| crystal | symmetry | system | theory | remark | result | observed |
|---|---|---|---|---|---|---|
| tetragonal Pb4SnSeTe4 | I4/mmm, #139 | - | PBEsol | doubtful: the gap is so narrow that the bands may be inverted | hole effective mass (harmonic mean over directions) 0.085 m₀ | - |
| rhombohedral In2Al3BN6 | R3, #146 | - | r²SCAN | - | hole effective mass (harmonic mean over directions) 1.588 m₀ | - |
| anosovite-type Ta3N5 | - | +1.5% uniaxial deformation along [001] | r²SCAN | - | hole effective mass (harmonic mean over directions) 0.551 m₀; E(ε) − E(0) 2.840 meV atom⁻¹; uniaxial stress (tension positive) 4.861 GPa | - |
| triclinic C2H8ClNOPb | P-1, #2 | - | LDA | doubtful | hole effective mass (harmonic mean over directions) 5.873 m₀ | - |
| Bi2O2Se | I4/mmm | - | r²SCAN | - | hole effective mass (harmonic mean over directions) 0.513 m₀ | hole mass = 2.41 m_e (single crystal, longitudinal, ARPES) |
| orthorhombic BaSe2Mo2O11 | Cmc21, #36 | - | PBEsol | - | hole effective mass (harmonic mean over directions) 3.734 m₀ | - |
| triclinic K2H4SnS2O10 | P-1, #2 | - | PBEsol | - | hole effective mass (harmonic mean over directions) 1.319 m₀ | - |
| Al2GaPAs2 | Imm2 | - | LDA | - | hole effective mass (harmonic mean over directions) 0.228 m₀ | - |
| orthorhombic Ag2HgSiS4 | Pmn21, #31 | - | MGGAC | - | hole effective mass (harmonic mean over directions) 1.007 m₀; median of the optical transition energies 6.435 eV | - |
| triclinic P4Ta2O11 | P-1, #2 | - | r²SCAN | doubtful | hole effective mass (harmonic mean over directions) 3.288 m₀ | - |
| chalcopyrite CdSiAs2 | I-42d | - | PBEsol | - | hole effective mass (harmonic mean over directions) 0.104 m₀ | - |
| cubic LiLuNiPb | F-43m, #216 | +1% equibiaxial strain in (001) | MS-B86bl | doubtful: the gap is so narrow that the bands may be inverted | hole effective mass (harmonic mean over directions) 0.216 m₀ | - |
| triclinic C10H7F2N3O | P-1, #2 | - | r2SCAN+D3(BJ) | doubtful | hole effective mass (harmonic mean over directions) 2.285 m₀ | - |
| orthorhombic BiN2F5 | Immm, #71 | - | rev-vdW-DF2 | doubtful | hole effective mass (harmonic mean over directions) 6.646 m₀ | - |
| spinel ZnGa2O4 | Fd-3m | - | GLLB-SC | - | hole effective mass (harmonic mean over directions) 1.543 m₀ | - |
| orthorhombic AlO | Imm2, #44 | -3% equibiaxial strain in (010) | r²SCAN | - | hole effective mass (harmonic mean over directions) 1.226 m₀; E(ε) − E(0) 22.45 meV atom⁻¹; average of the two in-plane principal stresses (tension taken as positive) -8.298 GPa | - |
| α-PbO | P4/nmm, #129 | - | r2SCAN+rVV10 | - | hole effective mass (harmonic mean over directions) 2.677 m₀ | - |
| rhombohedral Pb2ScBiO6 | R-3, #148 | +0.75% uniaxial deformation along [0001] | r²SCAN | doubtful | hole effective mass (harmonic mean over directions) 1.564 m₀ | - |
| tetragonal PbGe4SiN8 | I-4, #82 | - | SCAN+rVV10 | - | hole effective mass (harmonic mean over directions) 1.423 m₀ | - |
| rhombohedral GaB4AsSb4 | R3m, #160 | - | r²SCAN | - | hole effective mass (harmonic mean over directions) 0.207 m₀ | - |
| trigonal ordered Cd0.125Hg0.375Zn0.5S | P3m1, #156 | - | SOGGA | - | hole effective mass (harmonic mean over directions) 0.243 m₀ | - |
| orthorhombic Ca2CdTe3 | Immm, #71 | - | LDA | - | hole effective mass (harmonic mean over directions) 0.307 m₀; GH 24.74 GPa; Young's modulus (Voigt–Reuss–Hill average) 64.10 GPa; Poisson's ratio (Voigt–Reuss–Hill average) 0.296; aggregate compressional wave velocity VP 3.924 km/s | - |
| rhombohedral Tl2O | R-3m, #166 | ε = +1.5% along [11-20], all other strain components zero | rev-vdW-DF2 | - | hole effective mass (harmonic mean over directions) 0.171 m₀; E(ε) − E(0) 0.563 meV atom⁻¹; uniaxial stress (tension positive) 0.744 GPa | - |
| trigonal InSbS3 | P3m1, #156 | - | r2SCAN+SOC | - | hole effective mass (harmonic mean over directions) 0.730 m₀ | - |